HSE06 gives a neutral missing Al atom (VAl) (site 3 of 3) in Sr<sub>2</sub>CaAl<sub>9</sub> (R-3m, rhombohedral) (48-atom supercell, referenced to the pure elements) (remark: doubtful: it includes the strain energy of another functional's geometry) a defect formation energy of 0.99 eV.

HSE06 predicts that the (001) Li<sub>2</sub>O surface (P4<sub>2</sub>/mnm, tetragonal) (13.8 Å thick layer) has a calculated band gap of 4.48 eV. When bulk Li2O (Fm-3m) is measured, the optical gap is 6.6 eV (optical absorption).

PBEsol gives a (110) slab of TaMn (approximately 13 Å thick, with Ru on the outermost Mn sites) a mean distance to the nearest neighbour of 2.609 Å, a height between the outermost atoms of 10.88 Å and a distance from a replaced site to the nearest atom of the rest of the film of 2.592 Å.

HSEsol predicts that the (110) Y<sub>2</sub>PtAg surface (P4/mmm, tetragonal) (5.0 Å thick layer) has a work function of 3.06 eV.